First-principles data

Within DFT-r2SCAN, TaWC (space group P3m1, no. 156) is found to have a calculated density of 15.93 g/cm3, a signed distance to the hull of all other phases (positive above) of 98 meV atom⁻¹, an E_coh per atom of 8.21 eV/atom and a N(E_F) of 0.32 per eV per atom.
chalcopyrite ZnGeAs₂ (space group I4̄2d, no. 122) was studied in DFT-HSE06, where its mean atomic volume equals 22.8 A^3/atom. As measured, it has a volume of 22.40 Å³/atom (diffraction).
Within DFT-HSE06, Cs₃BP₂ (space group C2/c, no. 15) is found to have a calculated direct gap E_g^dir of 2.55 eV.
Within PBE with independent particles and HSE06's gap, HoBiCd₂O₆ (space group R3, no. 146) (gap: HSE06, wavelength: 589, thickness: 500) is found to have an IPA optical dielectric constant of 4.67.